CdSiBi₂ in #122, +2% [100] uniaxial strain by PET-OMat-S (machine-learned potential) => cell volume per atom 35.3 Å³ per atom
cadmium(II) selenide in #11, at 1.5 GPa by PET-MAD-S 1.6 (machine-learned potential) => cell volume per atom 27.5 Å³ per atom; vs experiment: CdSe (P63mc) at ambient pressure: volume = 28.05 Å³/atom (diffraction)